Computed values

compound & space group & case & functional & volume [Å³ per atom] & expt. \\
\hline
InGaY2N4 & #160 & +2.4% uniaxial strain along [11-20] & PBEsol & 15.7 & - \\
boron nitride (BN) & #194 & started as NiAs type & rev-vdW-DF2 & 5.4 & BN (F-43m): volume 5.91 Å³/atom (diffraction) \\
SrAl2Sb2 & #166 & - & PET-OMat-S (machine-learned potential) & 30.6 & - \\
TaAu3 & #123 & - & HISS & 17.4 & - \\
zirconium orthogermanate (ZrGeO4) & #12 & - & PBEsol & 13.0 & ZrGeO4 (I41/a): volume 10.41 Å³/atom (diffraction) \\
argentic fluoride (AgF2) & #14 & +1% biaxial strain in the (001) plane & PBEsol & 15.0 & unstrained AgF2 (Pbca): volume 13.59 Å³/atom (diffraction) \\
La2H2Te2SeS & #6 & - & r²SCAN & 27.2 & - \\
HfSTe & P-6m2 & - & rVV10 & 26.4 & - \\
TaCu3 & #221 & - & r²SCAN & 13.5 & - \\
hafnium diantimonide (HfSb2) & #129 & - & SevenNet-l3i5 (machine-learned potential) & 24.5 & HfSb2 (Pnnm): volume 24.00 Å³/atom (diffraction) \\
BaCa2La & P4/mmm & - & MS1 & 47.3 & - \\
Ba2AgP & #166 & - & PET-OMat-S+D3(BJ) (machine-learned potential) & 37.8 & - \\
LaTiGaGe2 & #119 & - & r²SCAN & 20.3 & - \\
lanthanum yttriate (LaYO3) & #148 & - & PET-MAD-S 1.6 (machine-learned potential) & 16.0 & - \\
Ba2Cd3Ge & #166 & - & r²SCAN & 28.5 & - \\
PtPdSi & #216 & - & MS-PBEl & 15.2 & - \\
tantalum disilicide (TaSi2) & #63 & - & LDA & 14.6 & TaSi2 (P6422): volume 14.47 Å³/atom (diffraction) \\
CaLaNiCu & Amm2 & - & SevenNet-0 (machine-learned potential) & 23.2 & - \\
NbSiP & #129 & - & PET-MAD-S 1.6 (machine-learned potential) & 15.2 & - \\
PdPt3Zn4 & P4/mmm & - & N12 & 14.1 & - \\
Y2SbTe & #123 & - & PBEsol & 28.3 & - \\
Cu3Au-type Pt3In & - & - & optB86b-vdW & 16.3 & volume 15.86 Å³/atom (diffraction) \\
Mg2NF & #166 & - & PET-MAD-S 1.6 (machine-learned potential) & 10.9 & Mg2NF (I41/amd): volume 11.00 Å³/atom (diffraction) \\
Au3TaSSe3 & #160 & - & LDA & 25.7 & - \\